DFT results

Q: What does r2SCAN+rVV10 give for YCdAsSe (C2/m)?
A: The rigidity modulus is 31 GPa and the modulus of elasticity in tension is 77 GPa.

Q: What does r2SCAN+rVV10 give for GeSiAs (C2/m)?
A: The rigidity modulus is 22 GPa and the modulus of elasticity in tension is 55 GPa.

Q: What does DFT-PBEsol give for Ni<sub>8</sub>TiZr<sub>7</sub>BAs<sub>7</sub> (Pm)?
A: The ΔE<sub>f</sub> is -0.9 eV atom⁻¹.

Q: What does r2SCANh give for WNb<sub>7</sub>IrTi<sub>7</sub>La<sub>8</sub>O<sub>48</sub> (P1)?
A: The calculated E<sub>gap</sub> is 1.7 eV.

Q: What does DFT-r2SCAN give for MgTlI<sub>3</sub> (Pnma)?
A: The net magnetization is 0.0 Bohr magnetons per atom.

Q: What does r2SCAN+rVV10 give for K2Sc4SnS8 (C2/m)?
A: The density is 3.08 g cm⁻³ and the cohesive energy of the solid is 5.00 eV atom⁻¹.

Task: estimate the DFT-r2SCAN result for an AlGa<sub>2</sub>Ni<sub>3</sub>(20-21) slab (P6/mmm) (NM calculation).
Answer: work function φ 4.6 eV

Q: What does DFT-r2SCAN give for B4Er3Rh (#187)?
A: The density is 9.88 g cm⁻³, the decomposition energy ΔE<sub>d</sub> (compound minus competing phases) is 134 meV atom⁻¹ and the total density of states (TDOS) at E<sub>F</sub> is 0.37 per eV per atom.

Q: What does DFT-r2SCAN give for Zn<sub>4</sub>Cu<sub>5</sub>Si (I4/mmm)?
A: The bulk elastic modulus is 132 GPa.

Task: estimate the DFT-r2SCAN result for Pd<sub>3</sub>K<sub>2</sub>Se<sub>4</sub> (Fmmm).
Answer: volume 26 Å^3/atom

Task: estimate the DFT-r2SCAN result for Al<sub>9</sub>Ir<sub>3</sub>Sc<sub>2</sub> (C2/c).
Answer: r2SCAN full-QHA average linear CTE at room temperature 8.6 ppm/°C and r²SCAN fraction of the positive part of CTE(300 K) compensated by modes with γ<sub>i</sub> < 0 0.00 %

Q: What does vdW-DF-cx give for GeS<sub>2</sub> (P-3c1)?
A: The volume is 21 Å^3/atom.
When GeS2 (I-42d) is measured, the volume is 22.88 Å³/atom (diffraction).

Q: What does r2SCAN+rVV10 give for the (001) surface of Sr2C3 (C2/m)?
A: The surface energy is 1.0 J m-2.

Q: What does DFT-r2SCAN give for the (11-21) surface of Hf3TaWSi3N (P-31m)?
A: The surface energy is 2.5 J m-2.

Q: What does DFT-r2SCAN give for Ag<sub>3</sub>Os<sub>4</sub>Er<sub>7</sub> (P4/mmm)?
A: The rigidity modulus is 47 GPa and the modulus of elasticity in tension is 122 GPa.

Q: What does DFT-r2SCAN give for a NbCrO<sub>4</sub>(100) slab (I4<sub>1</sub>md)?
A: The molecular H<sub>2</sub> adsorption energy (DFT, r2SCAN) is -0.33 eV.

Task: estimate the r2SCAN+rVV10 result for cubic MgRbCl<sub>3</sub>.
Answer: volume 25 Å^3/atom
In the lab, MgRbCl3 (P63/mmc) shows a volume of 25.54 Å³/atom (diffraction).

Q: What does DFT-HSE06 give for NbZnLaSrO<sub>6</sub> (P2<sub>1</sub>)?
A: The volume is 13 Å^3/atom.

Q: What does DFT-r2SCAN give for SrCs<sub>2</sub>O<sub>2</sub> (R-3m)?
A: The volume is 26 Å^3/atom.

Q: What does DFT-r2SCAN give for D019 Ir<sub>3</sub>W (P6<sub>3</sub>/mmc)?
A: The rigidity modulus is 211 GPa and the modulus of elasticity in tension is 534 GPa.

Q: What does DFT-r2SCAN give for Ca<sub>2</sub>Sb (I4/mmm)?
A: The bulk elastic modulus is 38 GPa.

Q: What does DFT-HSE06 give for CdCu<sub>3</sub>Tl<sub>4</sub>F<sub>12</sub> (Im-3)?
A: The calculated E<sub>gap</sub> is 3.3 eV.

Task: estimate the DFT-HSE06 result for AgZnSiO<sub>5</sub>B (P6<sub>5</sub>).
Answer: calculated E<sub>gap</sub> 3.5 eV

Task: estimate the r2SCANh result for Ta<sub>7</sub>PdLa<sub>8</sub>O<sub>31</sub>F (P1).
Answer: net magnetization 0.0 Bohr magnetons per atom